DFT results

## orthorhombic CuB4O7 (copper tetraborate) (Cmcm)
r2SCAN+U with independent particles and r2SCAN+U's gap, at long wavelengths results
IPA birefringence Δn(0) in the static limit: 0.112
index of refraction n(λ → ∞) at the independent-particle level: 1.84

## orthorhombic IrZrSi (Pnma)
the Boltzmann equation for a metal (on r2SCAN's electron-phonon coupling, with PBEsol's spin-orbit correction) results
r2SCAN electron mean free path at 300 K, including any spin-orbit correction: 1.9 nm
phonon-limited electrical resistivity at 300 K (r2SCAN, including any spin-orbit correction): 109.01 μΩ·cm
electrical resistivity of a square nanowire 8 nm wide at 300 K (r2SCAN, with any SOC correction): 98.1 μΩ·cm
r2SCAN Drude scattering time τ of electrons at 300 K, including any SOC correction: 6.1 fs
resistivity anisotropy ρ_max/ρ_min: 1.75
ρph(300 K) along the most conductive axis: 85.27 μΩ·cm

## hexagonal Rh5W (P-62m)
DFT (r2SCAN) results
heat of formation: -0.2 eV atom⁻¹

## hexagonal Zn2Pd3Sr (P6/mmm), (21-30) slab
DFT (r2SCAN) results
workfunction: 3.4 eV

## hexagonal tungsten bronze-type aluminium trifluoride, (110) slab
DFT (r2SCAN) results
specific surface energy: 0.7 J/m²

## cubic Bi4Pt3Ce3 (I-43d)
DFT (r2SCAN) results
heat of formation: -1.0 eV atom⁻¹

## cubic AlGa3P4 (P-43m)
DFT (r2SCAN) results
bulk elastic modulus: 88 GPa

## tetragonal InKTe2 (I4/mcm)
AMSET without the carriers' screening of phonons (r2SCAN's bands fitted to HSE06's, with spin-orbit coupling) results
μp at 300 K from AMSET: 16 cm²/(V s)
maximum p-type power factor at 300 K from AMSET: 8.0 μW/(cm K²)
S (AMSET, p = 10¹⁹ cm⁻³, T = 300 K): 387 μV/K
maximum p-type thermoelectric figure of merit at 300 K (assumed κL): 0.20
hole drift mobility along the second-best axis at T = 300 K from AMSET: 16 cm²/(V s)
inverse hole lifetime due to polar phonons in the impurity-free crystal at 300 K: 107.6 per ps

## monoclinic YS2 (yttrium disulfide) (P21/c)
DFT (r2SCAN) results
net spin moment: 0.0 μB/atom

## TaNb3Te8 (P2/m)
vdW-DF3-opt2 results
net spin moment: 0.0 μB/atom

## Ti5CuSb3 (P63/mcm)
DFT (r2SCAN) results
net spin moment: 0.0 μB/atom

## tetragonal AlZr4Ge (I422), (001) slab
DFT (r2SCAN) results
specific surface energy: 1.9 J/m²

## rhombohedral BiSbTe2S (R3m)
Boltzmann equation in r2SCAN+rVV10 results
wave-like tunneling fraction of the lattice thermal conductivity at 300 K from the Boltzmann transport equation with r2SCAN: 10.74 %
κL anisotropy (max/min) at 300 K from the r²SCAN phonon BTE: 3.73
κ_lat along the lowest-conductivity axis (T = 300 K, r2SCAN+rVV10): 0.522 W/(m K)
mean relative phonon linewidth at 300 K (dispersion-corrected r2SCAN): 4.2 %
orientation-averaged phonon thermal conductivity at 300 K from r²SCAN Boltzmann transport calculations: 1.47 W/(m K)

## trigonal Mn2MgSb2 (P-3m1)
DFT (r2SCAN) results
remark: without scattering by spins
BTE-calculated LTC along the a axis at 300 K using r2SCAN: 1.63 W/(m K)
κL along b at 300 K (r2SCAN, phonon BTE): 1.63 W/(m K)
lattice contribution to the c-axis thermal conductivity at 300 K from Boltzmann transport theory at the r2SCAN level: 1.41 W/(m K)
average LTC at 300 K excluding isotope scattering, from r2SCAN Boltzmann transport calculations: 1.56 W/(m K)
r2SCAN Boltzmann-transport lattice thermal conductivity κl along the best-conducting direction at 300 K: 1.63 W/(m K)

## O3-lithium titanium disulfide
r2SCAN+rVV10 results
bulk elastic modulus: 64 GPa

## spinel cobalt(II) chromite (Fd-3m)
r2SCAN+U results
remark: without LO-TO splitting
highest optical phonon frequency at Γ: 686 cm-1
lab value: highest zone-centre phonon 687.6 cm⁻¹ (single crystal, 300 K, Raman)

## rhombohedral ZnFe3C (R-3m)
DFT (r2SCAN) results
net spin moment: 0.0 μB/atom

## monoclinic La3CS2 (C2/m), (131) slab
DFT (r2SCAN) results
specific surface energy: 0.6 J/m²

## cubic NbDyRa2O6 (Fm-3m)
G0W0@r2SCAN, before the exciton results
remark: 4f levels left out
theoretical G₀W₀ quasiparticle gap (excitonic effects neglected): 4.85 eV

## beta-zirconium nitride iodide
BSE on r2SCAN results
N K-edge linear dichroism: 1.29 Mb
energy of the first N K-edge peak below the conduction band minimum (BSE): -0.9 eV

## rhombohedral GaCu2Ba (R-3m)
DFT (r2SCAN) results
net spin moment: 0.0 μB/atom

## Ta3Mo3N4 (P4mm)
r2SCAN+rVV10, for the best-conducting or the mean polarisation results
remark: above a zero of ε1 at 2.35 eV that is too damped to count
first plasmon energy Ep (best-conducting or mean polarisation): 15.59 eV

## monoclinic ScBiCa2O6 (P21/c)
DFT (r2SCAN) results
heat of formation: -2.7 eV atom⁻¹

## monoclinic Ta4TiRa3O15 (Pc)
DFT (r2SCAN) results
rigidity modulus: 76 GPa
Young's modulus E: 192 GPa

## monoclinic Fe2CaCl8 (C2/c)
r2SCAN+U+rVV10 results
heat of formation: -1.5 eV atom⁻¹

## Y4In4O11 (P1)
DFT (r2SCAN) results
net spin moment: 0.0 μB/atom

## orthorhombic GaHfGe (Cmcm)
r2SCAN, from the Fermi surface results
mean free-carrier plasma frequency ωpl: 5.19 eV

## rhombohedral Cd2EuI6 (R-3m)
r2SCAN+rVV10 results
remark: the magnetic order is undecided
largest site-resolved magnetic moment: 6.90 μ_B
magnetization: 0.24 T
magnetic energy difference ΔE = E_other − EFM (lowest-energy other order): 0.0 meV per magnetic atom

## SnSe2 (Fd-3m)
DFT (r2SCAN) results
volume: 27 Å³/atom
lab value: SnSe2 (P-3m1): volume 25.74 Å³/atom (diffraction)

## orthorhombic Ti2Zn3O7 (Cmc21)
DFT (r2SCAN) results
theoretical energy gap: 3.0 eV

## trigonal VBaTeO6 (P-31c)
r2SCAN+rVV10 results
net spin moment: 0.0 μB/atom

## tetragonal Cu5Sc4La (P4/mmm)
r2SCAN, with independent particles results
imaginary refractive index k of the film at 365 nm: 2.01
optical constant n of the film at a wavelength of 365 nm: 2.34